HSE06 gives MgIn4Al2SiP8 [No. 3] a calculated Eg (direct) of 2.01 eV and a calculated band gap with SOC of 2.00 eV. r²SCAN predicts that Ti12In5C8 [No. 187] has a mass per unit volume of 5.97 g/cm3, a ΔE vs. competing phases of 7 meV/atom, a cohesive energy of 6.01 eV per atom and a DOS at the Fermi level of 0.31 per eV per atom. r²SCAN gives a LiBa2HgPSF2(110) slab [No. 17] a surface energy γ of 0.6 J/m2. r2SCAN+rVV10 gives AgHfF7 [No. 4] a net magnetic moment μ of 0.0 Bohr magnetons per atom. r2SCAN+rVV10 gives BiInF6 [No. 148] a modulus of elasticity in shear of 14 GPa and a Young modulus of 36 GPa. r²SCAN gives KNb2Ni8Bi2 [I4/mmm] a net magnetic moment μ of 0.0 Bohr magnetons per atom. r²SCAN predicts that BeGeN2 [No. 55] has a net magnetic moment μ of 0.0 Bohr magnetons per atom. r²SCAN predicts that EuHfS3 [Pnma] has a mass per unit volume of 6.28 g/cm3, a ΔE vs. competing phases of -17 meV/atom and a cohesive energy of 5.57 eV per atom. r²SCAN gives Ni7PdAl2 [No. 83] an average volume per atom of 11 Å^3/atom. r²SCAN predicts that a neutral N vacancy in AgZn19Ge20N40 [No. 1] (under nitrogen-rich conditions) has a ΔEf of -0.2 eV. r²SCAN gives Cu2MgAl3PS5 [P-4m2] a ΔHf of -1.0 eV per atom. DD-RSH-CAM gives α-Al4SiC4 a calculated energy gap of 2.1 eV. Experiment gives Al4SiC4 (P63mc) a band gap of 2.4 eV (hexagonal, single crystal, UV-Vis-NIR transmittance).